{"compound": "SnMgSe2", "space_group": "P63mc", "method": "sX-LDA", "calculated band gap [eV]": 1.06}
{"compound": "hexagonal MoN2", "space_group": "P6_3/mmc", "system": "-1.2% uniaxial strain along [11-20]", "method": "DD-RSH-CAM", "calculated band gap [eV]": 1.45}
{"compound": "monoclinic InGa2AlP4", "space_group": "C2/m", "system": "on the lattice of InGa2AlAs4", "method": "HSE06 hybrid DFT", "calculated band gap [eV]": 0.00}
{"compound": "trigonal Y2In3Ga3Sb8", "space_group": "P3m1", "method": "HSE06 hybrid DFT", "calculated band gap [eV]": 0.23}
{"compound": "orthorhombic InGa3N4", "space_group": "Amm2", "system": "+2% biaxial strain in the (001) plane", "method": "DD-r²SCANH", "calculated band gap [eV]": 1.97, "measured": "InGa3N4 (alloy, P63mc): band gap 2.55 eV (film, 105 nm, 295 K, optical transmission)"}
{"compound": "Pt3CuAl2", "space_group": "P3m1", "system": "+3.6% biaxial strain in the (0001) plane", "method": "DFT (PBEsol)", "calculated band gap [eV]": 0.00}
{"compound": "monoclinic Si3C2", "space_group": "Cm", "system": "+1.6% biaxial strain in the (001) plane, other dimensions held", "method": "DFT (PBEsol)", "calculated band gap [eV]": 0.00}
{"compound": "orthorhombic GaAl3N2P2", "space_group": "Cmm2", "method": "r2SCAN meta-GGA", "calculated band gap [eV]": 0.00}
{"compound": "cubic TiAgIn", "space_group": "F-43m", "method": "HSE06 hybrid DFT", "calculated band gap [eV]": 0.21}
{"compound": "tetragonal Ti6Nb2Pd3Pt", "space_group": "I4mm", "method": "PBEsol+DMFT", "calculated band gap [eV]": 0.00}
{"compound": "NiAs-type BeS", "method": "optB86b-vdW", "calculated band gap [eV]": 1.54, "measured": "BeS (F-43m): band gap 5.5 eV"}
{"compound": "tetragonal Na2CsNbO4", "space_group": "I-42m", "system": "-3% biaxial strain in the (001) plane, other dimensions held", "method": "r²SCAN+D3(BJ)", "calculated band gap [eV]": 4.68}
{"compound": "tetragonal BaPt2Ga2", "space_group": "I4/mmm", "method": "HSEsol", "calculated band gap [eV]": 0.00}
{"compound": "tetragonal SrPd2SiAs", "space_group": "I4mm", "system": "on the lattice of SrPd2SiP", "method": "HSE12", "calculated band gap [eV]": 0.00}
{"compound": "CsCl-type FeSi", "system": "+2% biaxial strain in the (111) plane, other dimensions held", "method": "rev-vdW-DF2", "calculated band gap [eV]": 0.00, "measured": "unstrained FeSi (ε, B20, P213): band gap 0.06 eV"}
{"compound": "rhombohedral PbGe2Si3N8", "space_group": "R-3m", "method": "DFT (PBEsol)", "calculated band gap [eV]": 0.68}
{"compound": "cubic VPtGa", "space_group": "F-43m", "system": "on the lattice of TaPtGa", "method": "DFT (PBEsol)", "calculated band gap [eV]": 0.20}
{"compound": "triclinic Pt5Sn", "space_group": "P-1", "method": "HSE06 hybrid DFT", "calculated band gap [eV]": 0.00}
{"compound": "AlBAs2", "space_group": "P-4m2", "system": "+1% biaxial strain in the (001) plane, other dimensions held", "method": "HSE06 hybrid DFT", "calculated band gap [eV]": 1.42}
{"compound": "cubic RuRhAl2", "space_group": "Fm-3m", "system": "on the lattice of RuNiAl2", "method": "r²SCAN+rVV10", "calculated band gap [eV]": 0.00}
{"compound": "Sr3CaAu2Sb2", "space_group": "P-4m2", "method": "r2SCAN meta-GGA", "calculated band gap [eV]": 0.77}
{"compound": "tetragonal NiPtAl2", "space_group": "P4/mmm", "method": "AM05", "calculated band gap [eV]": 0.00}
{"compound": "tetragonal Al2SiS", "space_group": "I-42d", "method": "DFT-LDA", "calculated band gap [eV]": 1.01}
{"compound": "orthorhombic InAl2As3", "space_group": "Imm2", "system": "-1.2% biaxial strain in the (001) plane", "method": "DFT (PBEsol)", "calculated band gap [eV]": 1.06}
{"compound": "trigonal YScInN3", "space_group": "P3m1", "system": "-2.25% biaxial strain in the (10-10) plane", "method": "DD-RSH-CAM", "calculated band gap [eV]": 2.29}
{"compound": "tetragonal CsRb2KS2", "space_group": "P-4m2", "system": "+2.4% uniaxial strain along [100]", "method": "TPSS", "calculated band gap [eV]": 2.40}
{"compound": "monoclinic Ta2CdCl6", "space_group": "C2/m", "method": "HISS", "calculated band gap [eV]": 0.00}
{"compound": "hexagonal RbScO2", "space_group": "P6_3/mmc", "system": "at 3 GPa", "method": "TPSSh", "calculated band gap [eV]": 4.56}
{"compound": "tetragonal HfAsN", "space_group": "P4/nmm", "method": "HSE06 hybrid DFT", "calculated band gap [eV]": 0.00}
{"compound": "Be2SSe", "space_group": "P-4m2", "method": "HSE06 hybrid DFT", "calculated band gap [eV]": 3.38}
{"compound": "monoclinic SrO2", "space_group": "C2/c", "system": "-2.25% biaxial strain in the (001) plane, other dimensions held", "method": "AM05", "calculated band gap [eV]": 2.80}
{"compound": "Rb2AuF", "space_group": "R-3m", "method": "DD-RSH-CAM", "calculated band gap [eV]": 3.28}